Computed values

Calculations on AlPb₃ (space group Pm3̄m, no. 221) with GGA-PBEsol yield a bulk elastic modulus of 48 GPa.

Calculations on W3Zn (space group Pm-3n) with HSEsol yield a cell volume per atom of 15 Å³ per atom.

Calculations on Ba₄AsSe₂Br (space group P2/m, no. 10) with r²SCAN yield a lowest optical phonon frequency at Γ (imaginary shown as negative) of 51.19 cm-1.

With r²SCAN, we obtain for ordered ZrS₀.₅Se₀.₅Te (space group P3m1, no. 156) a density of electronic states g(E) within roughly 0.4 eV on either side of the Fermi level of 0.256 states/eV per atom.

Calculations on Ag4Zn2Si2Se7S (space group P1) with PBEsol+U (remark: doubtful: it includes the strain energy of another functional's geometry) yield a ΔE_mix vs. Pc Ag₂ZnSiS₄ and Pc Ag₂ZnSiSe₄ of 0.142 meV/atom.

With GGA-PBEsol, we obtain for CuMg₂AlS₄ (space group I4̄, no. 82) a conduction-band effective mass of 0.23 mₑ.

Calculations on Sr₂SnPbSi (space group Pm, no. 6) with r²SCAN yield a ΔEf of -0.5 eV atom⁻¹.

With r²SCAN, we obtain for BaAuSn (space group P6₃/mmc, no. 194) (+0.75% biaxial strain in the (11-20) plane) a relative change in the (112̄0) interplanar spacing of -0.825 %.

In the lab, AgInTe2 (I-42d) shows a volume of 33.02 Å³/atom (diffraction). Calculations on AgInTe₂ (silver indium telluride) (space group P4̄m2, no. 115) with GGA-PBEsol yield a cell volume per atom of 33 Å³ per atom.

With r²SCAN, we obtain for CsNa₂YCl₆ (space group R3, no. 146) a lattice constant a of 7.198 Å, a c of 19.80 Å, a density of 2.694 g cm⁻³ and an avg. NN distance rNN of 2.752 Å.

With MS2, we obtain for PbZnSe₂ (space group I4̄2d, no. 122) a conduction-band effective mass of 0.34 mₑ.

With HSE, we obtain for Cu₃Al₅ (space group Pmm2, no. 25) (remark: doubtful: it includes the strain energy of another functional's geometry) a ΔEf of -0.1 eV atom⁻¹.

Calculations on AuZn₅ (space group P6̄2m, no. 189) with HSE yield a lowest optical phonon frequency at Γ (imaginary shown as negative) of 86.17 cm-1.

Calculations on ordered Hf₁.₅Ti₀.₅CN (space group Pmm2, no. 25) with HSE (remark: doubtful: it includes the strain energy of another functional's geometry) yield a ΔEf of -1.5 eV atom⁻¹.

Calculations on HfAlC₂ (space group P4/mmm, no. 123) (+2.4% uniaxial strain along [001], other dimensions held) with PET-MAD-S 1.6 (machine-learned potential) yield a lowest optical phonon frequency at Γ (imaginary shown as negative) of 224.8 cm-1.

Experimentally, HfNb (phase not stated) has a band gap of 0 eV (a metal, no gap). Calculations on HfNb (space group Fd3̄m, no. 227) with HSE yield a theoretical energy band gap of 0.0 eV.